Calculated properties

According to HSE06+D3(BJ), orthorhombic MgGeO3 [Pmma, No. 51] has a calculated smallest direct gap of 4.143 eV. Experimentally, MgGeO3 (Pbca) has an optical gap of 5.68 eV (polycrystal, 295 K, diffuse reflectance).

At the DFT (PBEsol) level, orthorhombic RbKAlF5 [Pmmm, No. 47] shows a calculated smallest direct gap of 6.511 eV.

At the HSE12 level, cubic Cs2NaYCl6 [Fm-3m, No. 225] shows a calculated smallest direct gap of 7.039 eV.

At the DD-RSH-CAM level, rhombohedral Cs2FBr [R-3m, No. 166] shows a calculated smallest direct gap of 7.650 eV.

According to HSE06+D3(BJ), trigonal HfSnS4 [P-3m1, No. 164] has a calculated smallest direct gap of 2.556 eV.

At the HISS level, alpha-Mg2C3 (applied [001]–[010] shear of +2.25%) shows a calculated smallest direct gap of 3.878 eV.

At the GW (G₀W₀@HSE06) level, LiTaSe2 [P-6m2] shows a calculated smallest direct gap of 2.143 eV.

According to DFT (PBEsol), tetragonal ZnHg4S4Te [I-4, No. 82] (remark: doubtful: the gap is so narrow that the bands may be crossed or inverted) has a calculated smallest direct gap of 0.075 eV.

At the DD-RSH-CAM level, chalcopyrite CuGaSe2 [I-42d] (+1.6% uniaxial strain along [100]) shows a calculated smallest direct gap of 1.753 eV. When unstrained CuGaSe2 (I-42d) is measured, the band gap is 1.6 eV.

At the DFT (PBEsol) level, Be2Sn2PAs3 [C2] shows a calculated smallest direct gap of 0.797 eV.

According to SCAN0, trigonal NaCaLaBr6 [P3, No. 143] ((11-20) in-plane biaxial strain of -0.75%) has a calculated smallest direct gap of 6.044 eV.

At the DFT (PBEsol) level, tetragonal B4CO4 [I-4, No. 82] shows a calculated smallest direct gap of 5.566 eV.

According to r2SCANh, trigonal Cs4Sn3PbSb4 [P3m1, No. 156] ((10-10) in-plane biaxial strain of -0.8%) has a calculated smallest direct gap of 0.627 eV.

According to HSE06 hybrid DFT, rhombohedral Zr2Pt2SnSi [R3m, No. 160] (cell parameters taken from Zr2Pt2GeSi) has a calculated smallest direct gap of 1.920 eV.

At the evGW@r2SCAN level, beta-cristobalite-type GeO2 [I-42d] shows a calculated smallest direct gap of 8.144 eV. Experimentally, GeO2 (rutile, P42/mnm) has a band gap of 4.6 eV.

According to HSE06 hybrid DFT, monoclinic CdGe2O5 [C2/c, No. 15] has a calculated smallest direct gap of 3.629 eV.